Q: What does PBE give for Ga2 P3 Tl1 (I4̄m2)?
A: The bulk modulus B0 is 65 GPa.

Task: estimate the rev-vdW-DF2 result for Ge2 Sb1 Se5 V1 (P3m1).
Answer: formation energy -0.32 eV per atom

Q: What does PBE+D3(BJ) give for ZrTe2 (P-3m1) (+3% biaxial strain in the (0001) plane)?
A: The strain component in the direction normal to (0001) is -1.409 %.

Q: What does Stillinger-Weber (force field) give for Hg6 Se5 Te1 (P3m1)?
A: The bulk modulus B0 is 49 GPa.

Task: estimate the PET-OMat-S+D3(BJ) (machine-learned potential) result for Cd3 Pb1 Se4 (Cm).
Answer: volume 28.8 Å^3/atom

Measurements on unstrained Bi1 F3 (Fm-3m) find a volume of 12.09 Å³/atom (295 K, diffraction).
Task: estimate the PET-OMAD-S+D3(BJ) (machine-learned potential) result for Bi1 F3 (Pnma) (biaxial ε∥ = +1%, (001) plane).
Answer: volume 13.2 Å^3/atom

As measured, unstrained Bi4 O12 Si3 (eulytite, I-43d) has a density of 6.6 g/cm³ (298 K, specific gravity).
Q: What does PBEsol give for Bi4 O12 Si3 (I4̄3d) (+0.8% uniaxial strain parallel to [001])?
A: The crystal density is 6.768 g/cm3, the ⟨dNN⟩ is 1.757 angstrom, the minimum first-shell distance around Bi is 2.189 angstrom, the maximum distance from Bi to its first-shell neighbors is 2.197 angstrom and the strain averaged over the two transverse directions is -0.126 %.

Task: estimate the PBEsol result for ordered Hf₀.₅Ti₀.₅Si₂ (Amm2) (-1% uniaxial strain parallel to [001]).
Answer: volume 14.8 Å^3/atom

Experimentally, O2 Si1 (amorphous, fused silica) has a band gap of 8.9 eV.
Q: What does HSE06+D3(BJ)-ATM give for O2 Si1 (C2)?
A: The calculated energy gap is 7.42 eV.

When unstrained As2 Mn1 O6 (P-31m) is measured, a = 4.796, c = 4.692 Å (neutron powder diffraction).
Q: What does PBE give for As2 Mn1 O6 (P3̄1m) (-0.8% uniaxial strain parallel to [112̄0])?
A: The unit cell dimension c is 4.747 angstrom, the crystal density is 5.118 g/cm3, the ⟨dNN⟩ is 1.902 angstrom, the minimum first-shell distance around As is 1.861 angstrom, the maximum distance from As to its first-shell neighbors is 1.869 angstrom and the strain averaged over the two transverse directions is 0.250 %.

Experimentally, RhBi (P63/mmc) has a volume of 20.55 Å³/atom (diffraction).
Q: What does CHGNet 0.3.0 (machine-learned potential) give for NiAs-type RhBi?
A: The volume is 21.5 Å^3/atom.

Task: estimate the optB88-vdW result for Co1 Mn1 O6 Sr2 (Fm3̄m).
Answer: calculated energy gap 0.00 eV

Q: What does WC give for Mo3 N7 Ti4 (C2/m)?
A: The formation energy is -1.55 eV per atom.

Q: What does PBE give for Li1 N1 Ru1 (P6₃mc) (biaxial ε∥ = +2.4%, (0001) plane)?
A: The lowest zone-center optical phonon frequency (negative if imaginary) is 53.24 cm⁻¹.

Task: estimate the PBE result for ordered GeZr₀.₅Ti₀.₅O₃ (Amm2).
Answer: lowest zone-center optical phonon frequency (negative if imaginary) -184.6 cm⁻¹, mean clamped-ion dielectric constant 5.764 and static refractive index n(0) averaged over directions 2.401

Experimentally, Pd (Fm-3m) has a C44 of 71.37 GPa (single crystal, 293 K, ultrasonic), a Poisson's ratio of 0.39 (296 K, annealed), a longitudinal speed of sound of 4.372 km/s (polycrystal, 293 K), a transverse speed of sound of 1900 m/s, or 1.9 km/s (fcc) and a Debye temperature of 274 K (low-temperature value).
Q: What does optB88-vdW give for Pd (Fm3̄m)?
A: The C44 is 69.70 GPa, the νH is 0.381, the vL (polycrystal) is 4.440 km s⁻¹, the polycrystalline shear wave velocity is 1.946 km s⁻¹ and the Debye temperature from elastic constants is 263.6 K.